1. Zr2Zn [I4/mmm]: mTASK density of states within about 0.2 eV of the Fermi energy 0.801 states/eV per atom, Fermi-surface average of v_F 3.816 10⁵ m/s
2. TiRu2Al3 [P4/mmm]: HSE E_f -0.73 eV atom⁻¹
3. GaBAs2 [R3m], (10-10)-plane biaxial strain: +1%, cell clamped out of plane: mBEEF energy difference ΔE with respect to the unstrained lattice 4.377 meV atom⁻¹, mean in-plane stress (negative in compression) 2.439 GPa
4. CaF2 [Fm-3m], +1% uniaxial strain along [110]: r2SCAN+D4 energy difference ΔE with respect to the unstrained lattice 0.431 meV atom⁻¹, σ (uniaxial, tension positive) 1.034 GPa
5. Cs2PbCl2Br2 [I4/mmm]: mBEEF harmonic mean of the directional hole effective masses 0.439 m₀
6. PdAg2I6 [P-31m]: PET-MAD-S 1.6 (machine-learned potential) Voigt–Reuss–Hill shear modulus 6.26 GPa, modulus of elasticity (Hill average) 17.84 GPa, elastic modulus C11 49.33 GPa, elastic modulus C12 32.05 GPa, elastic modulus C13 33.33 GPa, elastic modulus C33 58.96 GPa
7. TiAuIn2 [P4/mmm], uniaxial strain ε = -2.4% along [001]: r²SCAN density of states within about 0.2 eV of the Fermi energy 0.516 states/eV per atom, Fermi-surface average of v_F 4.483 10⁵ m/s, energy difference ΔE with respect to the unstrained lattice 3.424 meV atom⁻¹, σ (uniaxial, tension positive) -2.365 GPa
8. BiSbTe3 [Pmn2_1]: r2SCAN+D3(BJ) (remark: without LO-TO splitting) highest optical phonon frequency at Γ 169 cm-1; vs experiment: BiSbTe3 (alloy, R-3m): highest zone-centre phonon = 155.5 cm⁻¹ (Raman)
9. Ge6Se2Te3S [C2]: GGA-PBEsol lowest optical phonon frequency at Γ (imaginary shown as negative) -42.05 cm-1
10. MgPb2SnS4 [P2/m]: HSE calculated band-gap energy 0.19 eV
11. MgTe [F-43m], uniaxial strain ε = +0.8% along [001]: HSE calculated minimum direct energy gap 3.235 eV; vs experiment: unstrained MgTe (F-43m): band gap = 3.5 eV (quoted in the Experimental column of Table 1)
12. Ga3NPSb [P3m1], at 8 GPa: HSEsol (remark: doubtful) density of states within about 0.2 eV of the Fermi energy 0.086 states/eV per atom
13. Si5C2Ge3 [R3m]: MACE-MPA-0 (machine-learned potential) elastic modulus C44 38.30 GPa, ν (Hill average) 0.320, empirically estimated Vickers hardness 4.862 GPa, v_L (polycrystal) 5.655 km/s, aggregate shear-wave velocity V_S 2.910 km/s, θ_D from the mean sound velocity 379.6 K
14. Sr2Bi2O7 [Imma], uniaxial strain ε = -2.4% along [001]: M06-SX calculated minimum direct energy gap 2.446 eV
15. MgCo3Mn6O16 [P3m1]: BEEF-vdW (remark: not the ground state) mean atomic volume 10.3 A^3/atom
16. MoNi3Al2 [P4/mmm]: BEEF-vdW elastic modulus C33 210.9 GPa, elastic modulus C44 135.3 GPa, ν (Hill average) 0.306, v_L (polycrystal) 6.281 km/s, aggregate shear-wave velocity V_S 3.322 km/s, θ_D from the mean sound velocity 476.0 K
17. Rb4HI2Cl [Cmmm]: r²SCAN mean atomic volume 44.4 A^3/atom
18. CuAl5 [I4/mcm]: HSEsol calculated band-gap energy 0.00 eV
19. Pt2Ga2Al [P-3m1]: rSCAN (remark: doubtful: it includes the strain energy of another functional's geometry) E_f -0.79 eV atom⁻¹
20. Ni2PtAl3 [Cmmm], in the Ni2CuAl3 lattice: GGA-PBEsol (remark: without LO-TO splitting) highest optical phonon frequency at Γ 388 cm-1
21. BaScAgS2Se [Cmcm]: TASK electron effective mass 1.16 m₀
22. As2TeSeCl2 [P-1]: TASK harmonic mean of the directional hole effective masses 0.665 m₀
23. Rb2AgCuTe2 [P-6m2]: mBEEF E_f -0.74 eV atom⁻¹
24. CdGa4Bi4S [R3m]: r²SCAN E_f -0.16 eV atom⁻¹